DFT results

Within rigid-ion Morse (force field), the barium titanium tin oxide Ba<sub>2</sub>TiSnO<sub>6</sub> in Fm-3m (under 6 GPa) is found to have a cell volume per atom of 12.9 Å³/atom.

α-cristobalite silica was studied in PBEsol (remark: without LO-TO splitting), where its ω<sub>max</sub>(Γ) equals 1177 cm^-1. Experimentally, it has a highest zone-centre phonon of 1196 cm⁻¹ (powder, infrared spectroscopy).

Within PBEsol, the yttrium gold germanide YAu<sub>2</sub>Ge<sub>2</sub> in I4/mmm (under 3 GPa) is found to have a lowest ω<sub>opt</sub>(Γ) (< 0 if imaginary) of 30.04 cm^-1.

the cobalt gallium boride Co<sub>3</sub>Ga<sub>2</sub>B<sub>2</sub> in Cmmm was studied in HSE06, where its DOS within ~0.2 eV of E<sub>F</sub> equals 0.361 states/eV per atom.